DFT results

| Formula | Space group | Case | Method | Remark | Result | observed |
|---|---|---|---|---|---|---|
| t-Se | - | -2% biaxial strain in the (10-10) plane | r2SCAN+D3(BJ) | - | lowest zone-center optical phonon frequency (negative if imaginary) 108.8 cm^-1; directionally averaged lattice thermal conductivity κL at 300 K 1.805 W/m-K; lattice thermal conductivity κ⊥ (normal to c) at 300 K 0.819 W/m-K; lattice thermal conductivity κL along c at 300 K 3.776 W/m-K; isotopically pure lattice thermal conductivity κ_pure at 300 K, averaged over x, y and z 1.833 W/m-K | unstrained Se (P3121): thermal conductivity = 2.04 W/(m K) (300 K), thermal conductivity = 4.52 W/(m K) (along c, 300 K, compiled reference value); unstrained Se (gray (trigonal), P3121): thermal conductivity = 1.31 W/(m K) (in the basal plane, 298 K) |
| ScSb2Se4Br | C2/m | - | optB88-vdW | doubtful: it includes the strain energy of another functional's geometry | formation enthalpy -0.9 eV atom⁻¹ | - |
| Na2LiAlI4 | I4/mmm | - | PET-OMat-S (machine-learned potential) | - | formation enthalpy -1.0 eV atom⁻¹ | - |
| lithium niobite (LiNbO₂) | - | +1.6% biaxial strain in the (11-20) plane | HSE06 hybrid DFT | - | computed smallest direct gap 2.253 eV | - |
| hexagonal CsLiSe | P6̄m2, hexagonal | - | PBEsol+D3(BJ) | without LO-TO splitting | highest optical phonon frequency at Γ 391 cm^-1 | - |
| tetragonal LaLu₂Ga₂ | I4/mmm, tetragonal | - | PET-OMat-S (machine-learned potential) | - | C44 28.88 GPa; isotropic Poisson ratio (VRH) 0.283; longitudinal acoustic velocity (polycrystalline average) 3.388 km/s; transverse elastic wave velocity in the polycrystal 1.864 km/s; Debye temperature ΘD from the average sound velocity 207.9 K | - |
| tetragonal Ba₂Zn₂AsSbF₂ | P4mm, tetragonal | -1% uniaxial strain along [100] | PET-MAD-S 1.6 (machine-learned potential) | - | mean atomic volume 23 Å3/atom | - |
| hexagonal Ni₃Au₂Bi | P6̄m2, hexagonal | - | DFT (PBEsol) | - | mean atomic volume 16 Å3/atom | - |
| orthorhombic Na₃TaS₂Se₂ | Fmm2, orthorhombic | - | DFT (PBEsol) | - | electron band mass 1.48 m0 | - |
| HgP2 | P63/mmc | - | DFT-LDA | - | formation enthalpy 0.0 eV atom⁻¹ | - |
| monoclinic In₂ZnGeN₄ | Pm, monoclinic | - | r2SCAN meta-GGA | - | crystallographic density Dx 6.479 g/cm³; average distance from each atom to its closest neighbor 1.959 Å; unit cell dimension a 5.483 Å; b 3.333 Å; c-axis lattice parameter 5.943 Å; angle between the a and c axes of the conventional cell 90.23 ° | - |
| In4GaP2Sb3 | R3m | +2.4% biaxial strain in the (0001) plane | PET-OMat-S (machine-learned potential) | - | lowest zone-center optical phonon frequency (negative if imaginary) 25.72 cm^-1 | - |
| tetragonal Ti₄CuGa | I422, tetragonal | - | r2SCAN meta-GGA | doubtful | ρ(300 K) 128 uOhm cm | - |
| orthorhombic V₄NiPd | Cmmm, orthorhombic | - | r2SCAN meta-GGA | - | formation enthalpy -0.1 eV atom⁻¹ | - |
| NbNi | P4/nmm | - | HSE06 hybrid DFT | - | mean atomic volume 14 Å3/atom | - |
| Sc5GaN6 | P2/m | - | r2SCAN0 | - | computed smallest direct gap 2.323 eV | - |
| monoclinic FrAgCu₂TeSe | Cm, monoclinic | 1 + 1 superlattice | LDA (VWN) | - | computed bandgap 1.2 eV | - |
| fcc Cu | - | - | PET-OMat-S (machine-learned potential) | - | mean atomic volume 12 Å3/atom | volume = 11.81 Å³/atom (diffraction) |
| orthorhombic Ge₂N₂O | Cmc2₁, orthorhombic | - | r2SCAN meta-GGA | - | lowest zone-center optical phonon frequency (negative if imaginary) 143.8 cm^-1; directionally averaged lattice thermal conductivity κL at 300 K 42.80 W/m-K; isotopically pure lattice thermal conductivity κ_pure at 300 K, averaged over x, y and z 45.10 W/m-K | - |
| rhombohedral Lu₂InSe | R3̄m, rhombohedral | - | BLYP | doubtful: it includes the strain energy of another functional's geometry | formation enthalpy -0.9 eV atom⁻¹ | - |
| cubic ordered Mg₁.₇₅Zn₀.₂₅Ge | P4̄3m, cubic | - | DFT (PBEsol) | - | modulus of rigidity (Hill average) 38.30 GPa; polycrystalline Young's modulus (Hill) 92.90 GPa; max. Γ phonon freq. (computed cell) 320.1 cm^-1; isotropic Poisson ratio (VRH) 0.213; longitudinal acoustic velocity (polycrystalline average) 5.492 km/s; transverse elastic wave velocity in the polycrystal 3.317 km/s | - |
| orthorhombic La₂PtNiZn₄ | Amm2, orthorhombic | - | SevenNet-l3i5 (machine-learned potential) | - | modulus of rigidity (Hill average) 17.52 GPa; polycrystalline Young's modulus (Hill) 48.71 GPa; isotropic Poisson ratio (VRH) 0.390; longitudinal acoustic velocity (polycrystalline average) 3.434 km/s; transverse elastic wave velocity in the polycrystal 1.457 km/s; Debye temperature ΘD from the average sound velocity 180.8 K | - |
| hexagonal CsBr | P6₃/mmc, hexagonal | started as wurtzite | DFT (PBEsol) | without LO-TO splitting | highest optical phonon frequency at Γ 79 cm^-1 | CsBr (Pm-3m): highest zone-centre phonon = 76.39 cm⁻¹ (measured phonon dispersion) |
| trigonal B₃As₂Sb | P3m1, trigonal | - | r2SCAN meta-GGA | - | unit cell dimension a 3.502 Å; c-axis lattice parameter 8.586 Å; crystallographic density Dx 5.537 g/cm³; average distance from each atom to its closest neighbor 2.095 Å; shortest As–neighbor distance in the first coordination shell 2.053 Å; maximum first-shell As–neighbour separation r_max 2.130 Å | - |
| orthorhombic LiCd₂InSe₂S₂ | Fmm2, orthorhombic | - | r2SCAN meta-GGA | - | electron band mass 0.19 m0 | - |
| rhombohedral ordered Cs₀.₅K₀.₅Br₀.₅I₀.₅ | R3m, rhombohedral | - | PBEsol+D3 | without LO-TO splitting | highest optical phonon frequency at Γ 128 cm^-1 | - |
| cubic TaNiCo₄ | F4̄3m, cubic | - | TM | - | formation enthalpy -0.1 eV atom⁻¹ | - |
| orthorhombic ordered In₀.₇₅Al₀.₂₅As₀.₇₅Sb₀.₂₅ | Pmm2, orthorhombic | at 1 GPa | HSE06 hybrid DFT | - | mean atomic volume 28 Å3/atom | - |
| orthorhombic Pb₃O₄ | Pbam, orthorhombic | +1.5% biaxial strain in the (100) plane | DFT (PBEsol) | - | low-frequency dielectric constant 28 | unstrained Pb3O4 (P42/mbc): static permittivity = 17.8 |
| orthorhombic Ta₃Al | Cmcm, orthorhombic | - | r2SCAN meta-GGA | - | ρ(300 K) 43 uOhm cm | Ta3Al (phase not stated): resistivity = 489 μΩ cm |
| HfS2 | P63mc | - | rVV10 | without LO-TO splitting | highest optical phonon frequency at Γ 323 cm^-1 | HfS2 (1T, P-3m1): highest zone-centre phonon = 340.2 cm⁻¹ (300 K, Raman scattering) |
| tetragonal LuPt₂Si₂ | I4/mmm, tetragonal | on the lattice of LuCr2Si2 | DFT (PBEsol) | without LO-TO splitting | highest optical phonon frequency at Γ 577 cm^-1 | - |